{"formula": "2H-SiC", "sg": "P63mc", "case": "-0.5% uniaxial deformation along [11-20]", "observed": "unstrained SiC (4H, P63mc): thermal conductivity 4.9 W/(cm K) (298 K, high purity); unstrained SiC (6H, P63mc): thermal conductivity 4.9 W/(cm K), or 490 W/(m K) (in the basal plane, 298 K), thermal conductivity 273 W/(m K) (single crystal, along c, 300 K, semi-insulating)", "xc": "PBEsol", "lowest optical phonon frequency at Γ (imaginary shown as negative) [cm^-1]": 252.9, "directionally averaged lattice thermal conductivity κ_L at 300 K [W/m·K]": 507.6, "κ_L perpendicular to c at 300 K [W/m·K]": 535.0, "phonon thermal conductivity along the c-axis at 300 K [W/m·K]": 452.7, "average κ_L at 300 K (isotopically pure) [W/m·K]": 575.5}
{"formula": "wurtzite BP", "sg": "P63mc", "case": "-1.6% uniaxial strain along [0001]", "observed": "BP (F-43m): smallest direct gap 4.25 eV (film, photo- and electroreflectance)", "xc": "rSCAN", "calculated minimum vertical band gap [eV]": 2.810}
{"formula": "Zr3Nb3N4", "sg": "R32", "xc": "r2SCAN+SOC", "electronic density of states near the Fermi level (within about 0.2 eV) [states/eV per atom]": 0.491}
{"formula": "TiWS2Te2", "sg": "P3m1", "xc": "r2SCAN+rVV10+SOC", "electronic density of states near the Fermi level (within about 0.2 eV) [states/eV per atom]": 0.287}
{"formula": "RuRh4Al5", "sg": "P4/mmm", "case": "keeping the RuCo4Al5 lattice", "xc": "r2SCAN", "ρ_ph(300 K) in the ab plane [μΩ-cm]": 3.817, "phonon-limited resistivity along the c axis at 300 K [μΩ-cm]": 3.517, "electron-phonon coupling constant λ": 0.092, "electron mean free path at 300 K [nm]": 62.19}
{"formula": "HHgCl3", "sg": "P-1", "xc": "r2SCAN+D4", "electron band mass [m_0]": 0.60}
{"formula": "PtBiS", "sg": "P213", "xc": "PET-OMAD-S (machine-learned potential)", "cell volume per atom [Å3/atom]": 20.7}
{"formula": "LaCuO2", "sg": "P63/mmc", "case": "(0001)-plane biaxial strain: +1%", "xc": "HSE06+BSE", "remark": "doubtful", "E_b^exc of the direct-exciton ground state [eV]": 0.721, "optical gap (lowest bright exciton) [eV]": 3.331, "n at 589 nm including e–h interaction": 2.279}